Computed values

Mg2Cu (space group Fddd) (with a the shortest axis and c the longest) was studied in RPBE (remark: not checked against measurements), where its λ equals 0.201, its λ$_{tr}$ along the a axis equals 0.186, its λ$_{tr}$ along the b axis equals 0.192, its transport EPC constant λ$_{tr}$ (c axis) equals 0.186 and its ω$_{log}$ equals 17.5 meV. hexagonal magnesium diboride was studied in RPBE (remark: not checked against measurements), where its λ equals 0.643, its λ$_{tr}$ along the a axis equals 0.585, its transport EPC constant λ$_{tr}$ (c axis) equals 0.413 and its ω$_{log}$ equals 59.2 meV. Experiment gives it an electron–phonon coupling constant of 0.9 (by McMillan's formula, from measured Tc and average phonon energy, mu* = 0.1 assumed). Within RPBE, hexagonal close-packed zinc metal (remark: not checked against measurements) is found to have a λ of 0.622, a λ$_{tr}$ along the a axis of 0.473, a transport EPC constant λ$_{tr}$ (c axis) of 0.824 and an ω$_{log}$ of 8.00 meV. Experimentally, Zn (P63/mmc) has an electron–phonon coupling constant of 0.38 (hcp). Within DFT-PBEsol, hexagonal Laves phase Be$_2$Re (remark: not checked against measurements) is found to have a λ of 0.447, a λ$_{tr}$ along the a axis of 0.442, a transport EPC constant λ$_{tr}$ (c axis) of 0.451 and an ω$_{log}$ of 25.2 meV. rock-salt niobium(IV) carbide (space group Fm$\bar{3}$m, #225) was studied in DFT-PBEsol (remark: not checked against measurements), where its λ equals 0.812, its transport EPC constant λ$_{tr}$ equals 1.06 and its ω$_{log}$ equals 28.3 meV. Experiment gives it an electron–phonon coupling constant of 0.61. Within DFT-PBEsol, orthorhombic nickel monosilicide (space group Pnma, #62) (remark: not checked against measurements) is found to have a λ of 0.210, a λ$_{tr}$ along the a axis of 0.262, a λ$_{tr}$ along the b axis of 0.260, a transport EPC constant λ$_{tr}$ (c axis) of 0.204 and an ω$_{log}$ of 23.9 meV. Within DFT-PBEsol, cubic Ga$_3$Lu (space group Pm$\bar{3}$m, #221) (remark: not checked against measurements) is found to have a λ of 0.561, a transport EPC constant λ$_{tr}$ of 0.563 and an ω$_{log}$ of 13.0 meV. When it is measured, the electron–phonon coupling constant is 0.55 (cubic AuCu3-type, single crystal, by McMillan's formula, specific heat with McMillan inversion). B2 ScAg (space group Pm-3m) was studied in DFT-r2SCAN (remark: not checked against measurements), where its λ equals 0.386, its transport EPC constant λ$_{tr}$ equals 0.492 and its ω$_{log}$ equals 10.2 meV.